First-principles data

Task: estimate the GGA-PBE result for AlAsInSb (#156).
Answer: energy of formation -0.17 eV/atom

Task: estimate the GGA-PBEsol result for Ga2O6PbSr (#148) (at 3 GPa).
Answer: volume 14.1 Å³/atom

Task: estimate the vdW-DF-cx result for RuCoNiSi6 (P3m1).
Answer: density of states within about 0.2 eV of the Fermi level 0.369 states/eV per atom

Q: What does PBE0 give for AsGa2P (#156) (on the lattice of In2PAs)?
A: The calculated band gap is 0.50 eV.
Experimentally, unstrained GaP0.5As0.5 (alloy, F-43m) has a band gap of 2.05 eV.

Q: What does GGA-PBEsol give for HgMgSeTe (#160) (+2.25% shear strain between [11-20] and [0001]) (remark: without LO-TO splitting)?
A: The top optical phonon is 249 cm-1.

Q: What does LDA give for orthorhombic ZnGeN2 (Pna21) (+4.5% biaxial strain in the (001) plane, other dimensions held)?
A: The hole mass (harmonic mean over directions) is 0.366 m_e, the energy relative to the unstrained cell is 59.04 meV/atom and the mean in-plane stress, positive in tension is 16.94 GPa.

Q: What does GGA-PBE give for C5GeSi6 (#8) (+1% biaxial strain in the (001) plane)?
A: The lattice constant a is 17.20 Å, the lattice constant b is 3.196 Å, the lattice constant c is 5.294 Å, the density is 3.437 g/cm³, the mean distance to the nearest neighbour is 1.944 Å and the shortest distance from C to its first shell of neighbours is 1.869 Å.

Q: What does CHGNet 0.3.0 (machine-learned potential) give for Fe2MnPd4Pt5 (#25) (+2% uniaxial strain along [010])?
A: The volume is 14.9 Å³/atom.

Task: estimate the PET-OMat-S (machine-learned potential) result for Ge2PbSi16Sn (#6) (+1.5% biaxial strain in the (001) plane).
Answer: energy relative to the unstrained cell 5.143 meV/atom and mean in-plane stress, positive in tension 2.415 GPa

Task: estimate the MACE-MPA-0 (machine-learned potential) result for Ge3Sn5 (#215) (+2.4% biaxial strain in the (001) plane).
Answer: volume 31.0 Å³/atom

Task: estimate the GGA-PBEsol result for Hf2GeSiO8 (Cmm2).
Answer: mean electron mass 0.61 m_e

Task: estimate the GGA-PBEsol result for tetragonal perovskite BaO3Ti (remark: without LO-TO splitting).
Answer: top optical phonon 519 cm-1
In experiments on BaO3Ti (P4mm), the highest zone-centre phonon is 515 cm⁻¹ (single crystal, Raman).

Q: What does revPBE give for MnSe (#194) (remark: not the ground state)?
A: The spin polarisation near the Fermi level is -2.87 % and the largest spin moment on one atom is 3.674 μB.

Q: What does GGA-PBEsol give for VRuO3 (R3c)?
A: The largest spin moment on one atom is 0.883 μB.

Q: What does GGA-PBEsol give for AsGaInSb (#8) (+3% biaxial strain in the (010) plane, other dimensions held)?
A: The energy relative to the unstrained cell is 19.51 meV/atom and the mean in-plane stress, positive in tension is 3.356 GPa.

Task: estimate the HSE06 result for O6Pb2TiZr (#123).
Answer: calculated band gap 2.83 eV